Calculated properties

We ran HSE06@PBE on ordered Mg0.75Zn0.25O in Pm-3m, No. 221 and found that its calculated electronic band gap is 4.00 eV. We ran PET-OMAD-S (machine-learned potential) on Au2Cu in P63/mmc, No. 194 and found that its average volume per atom is 15.3 Å3/atom. When beta-NaFeO2-type zinc germanium nitride (+3% equibiaxial strain in (001), other strain components zero) is calculated with revPBE, the calculated direct band gap is 1.647 eV. In experiments on unstrained ZnGeN2 (Pna21), the band gap is 3.2 eV (powder, diffuse reflectance at room temperature). We ran LDA on Mg3SSeTe in P3m1, No. 156 and found that its average volume per atom is 26.8 Å3/atom. When Ge2Ti2Te5 in P-3m1, No. 164 is calculated with r²SCAN+rVV10 (remark: doubtful: it includes the strain energy of another functional's geometry), the ΔH_f is -0.36 eV/atom. When BaPbZr2O6 in P4/mmm, No. 123 (+3% [110] uniaxial strain) is calculated with PBEsol, the effective mass of electrons is 0.45 mₑ. We ran PBE on Sc8InGaAl2N12 in P-1, No. 2 (biaxially strained by -4.5% in the (001) plane) and found that its lattice parameter a is 6.033 Å, its b-axis length is 6.034 Å, its cell parameter along the c axis is 8.331 Å, its crystallographic density D_x is 5.191 g cm⁻³, its average nearest-neighbor distance ⟨d_NN⟩ is 2.135 Å and its shortest Ga–X distance (X in the first shell) is 2.112 Å. We ran GW (G0W0@PBE) on ordered Hf0.5Zr0.5O2 in P-4m2, No. 115 (biaxially strained by +1.6% in the (110) plane) and found that its calculated direct band gap is 5.879 eV. When tetragonal platinum(II) sulfide (biaxially strained by +1% in the (100) plane) is calculated with PBEsol, the lowest ω_opt(Γ) (< 0 if imaginary) is 105.7 cm⁻¹. When CoPd in P63/mmc is calculated with r2SCAN, the average DOS within approximately ±0.2 eV of the Fermi level is 0.993 states/eV per atom, the average band velocity magnitude at E_F is 3.543 10⁵ m/s, the near-E_F spin polarization is -74.79 % and the highest spin moment of any atom is 2.108 μ_B. Experimentally, CoPd (alloy, Fm-3m) has an ordered moment of 2 μB (for Co, neutron diffuse scattering). We ran HSE06@PBE on a 2D form of PbSn3O4 (uniaxial strain of +1.2% parallel to the shortest primitive vector) (remark: doubtful) and found that its IP is 5.29 eV. We ran LDA on PbTiTe3 in Amm2, No. 38 (remark: without LO-TO splitting) and found that its top zone-centre optical mode is 233 cm⁻¹. When ordered Si0.5Ge0.5 in R-3m, No. 166 is calculated with HSE03, the calculated direct band gap is 1.301 eV. We ran MACE-MPA-0 (machine-learned potential) on C15 MgZn2 in Fd-3m, No. 227 (Fd-3m input geometry) and found that its relative total energy (P63/mmc phase taken as zero) is 10.30 meV/atom. When B3 zinc oxide is calculated with LDA, the K_0 is 162 GPa. Experimentally, ZnO (hexagonal, P63mc) has a bulk modulus of 143 GPa (polycrystal, 293 K). We ran PBEsol on Pd3Cu3Sn2 in Pmm2, No. 25 and found that its lattice parameter a is 4.480 Å, its b-axis length is 5.683 Å, its cell parameter along the c axis is 4.664 Å, its crystallographic density D_x is 10.45 g cm⁻³ and its average nearest-neighbor distance ⟨d_NN⟩ is 2.678 Å.